Calculated properties

formula; symmetry; system; functional; volume [Å³ per atom]; measured
orthorhombic Ge3Si4P2S3; C222; -; r2SCAN+rVV10; 21; -
orthorhombic silver tungsten oxide Ag2W2O7; Cmc2_1; -; HSE; 14; Ag2W2O7 (P-1): volume = 13.88 Å³/atom (diffraction)
triclinic BeAlZrBO6; P-1; -; r²SCAN; 9; -
monoclinic Zn2VO(AsO4)2; Cc; -; r2SCAN+U+rVV10; 14; -
rhombohedral sodium vanadium selenide NaVSe2; R-3m; -; r2SCAN+rVV10; 21; -
(O2)Al2F8; C2; -; r2SCAN+rVV10; 13; -
SnIrO4; I41md; -; r2SCAN+rVV10; 11; -
orthorhombic MgSnSiO5; Pnnm; -; r2SCAN+rVV10; 13; -
Ta2NbO8; P-1; -; r²SCAN; 13; -
GaVO3; P-1; -; r2SCAN+U; 11; -
Pt2InSb; Pmn21; -; r2SCAN+rVV10; 19; -
monoclinic intermetallic LaAg5In2; Pm; -; r²SCAN; 21; -
tetragonal indium tungsten oxide In2WO7; I4/m; -; r2SCAN+rVV10; 14; -
orthorhombic manganese aluminum germanide Mn2AlGe2; Cmmm; -; r²SCAN; 17; -
monoclinic NbP2Se7; C2/m; -; r2SCAN+rVV10; 27; -
orthorhombic Ge5Se4S; Cmcm; -; r2SCAN+rVV10; 26; -
cubic manganese cobalt rhodium silicide MnCoRhSi; F-43m; -; r²SCAN; 12; -
C15 ScIr2; -; -; r²SCAN; 17; volume = 16.53 Å³/atom (diffraction)
TiTa4B6; Cmmm; -; r²SCAN; 11; -
NbV2O6; C2/m; -; r2SCAN+U; 12; -
monoclinic titanium tantalum carbide TiTa3C; Pm; -; r²SCAN; 15; -
tetragonal manganese aluminum silicide Mn6AlSi; P4/mmm; -; r²SCAN; 13; -
triclinic gallium niobium molybdenum oxide GaNbMoO7; P-1; -; r2SCAN+rVV10; 11; -
HfTe3; P21/m; -; rev-vdW-DF2; 29; -
monoclinic barium yttrium sulfide Ba2Y2S5; P2/m; -; r²SCAN; 28; -
Ti4Mn5NiGe2; Amm2; -; r²SCAN; 14; -
monoclinic Ba2SrCa2(BO3)3Cl; C2; ISPIN = 1; r²SCAN; 15; -
tetragonal thallium silver fluoride TlAgF4; I4_1/a; -; r²SCAN; 14; -
tetragonal neodymium scandium germanide Nd2ScGe2; P4/mbm; -; r²SCAN; 25; -
hexagonal nickel manganese sulfide NiMnS2; P6_3/mmc; -; r2SCAN+rVV10; 15; -
monoclinic magnesium tungsten oxide Mg3WO6; P2_1/c; -; r2SCANh; 10; -
trigonal tin molybdenum nitride SnMoN; P-3; -; r2SCAN+rVV10; 19; -